Calculated properties

TiAgF₆ in P-1, (001) plane strained biaxially by +1% | r2SCAN | maximum site-projected spin moment: 0.648 μB
Ti3TaIn2 in P4/mmm, at 5 GPa | MACE-MPA-0 (machine-learned potential) (remark: without LO-TO splitting) | top zone-centre optical mode: 239 cm^-1
Cs₂NaRhCl₆ in Fm-3m | PBEsol (remark: doubtful) | static dielectric constant: 7.2
RhPt₅ in Cmmm, (010) plane strained biaxially by -1.5% | rMGGAC | density of states within about 0.2 eV of the Fermi energy: 1.717 states/eV per atom
LaGaAl in P-6m2 | vdW-DF3-opt1 | density of states within about 0.2 eV of the Fermi energy: 0.645 states/eV per atom | Fermi velocity averaged over the Fermi surface: 4.042 10⁵ m/s
hexagonal La2O3 in P-3m1, +0.8% biaxial strain in the (10-10) plane | PET-OMat-S (machine-learned potential) | volume per atom: 16.7 A^3/atom [measured: unstrained La2O3 (Ia-3): volume 18.62 Å³/atom (diffraction)]
MgCuAl in I4mm, at the lattice parameters of MgZnAl | MS-B86bl (remark: doubtful) | Fermi velocity averaged over the Fermi surface: 9.847 10⁵ m/s
Sr2FeAuO6 in R-3 | HSE06 (remark: not the ground state; doubtful) | heat of formation: -1.57 eV per atom
n = 2 Ruddlesden–Popper Sr₃Ti₂O₇, applied [100]–[001] shear of +0.75% | RS-DDH | computed E_gap: 3.82 eV [measured: unstrained Sr3Ti2O7 (I4/mmm): band gap 3.14 eV (powder, UV-visible diffuse reflectance)]
GeBi2Te4 in R-3m | DD-r²SCANH | computed E_gap: 0.91 eV [measured: band gap 0.23 eV]
Sr₂TiGeO₆ in Fm-3m | OFR2 | directionally averaged hole effective mass (harmonic mean): 1.079 m_e
ScHf₃Zr₂ in P-62m | PBEsol | c33: 181.6 GPa | c44: 48.17 GPa | free-carrier plasma energy averaged over all directions: 3.215 eV | in-plane Drude plasma frequency: 3.389 eV | intraband plasma energy for polarisation parallel to the c axis: 2.837 eV | orientation-averaged ρλ product: 19.20 10⁻¹⁶ Ω m²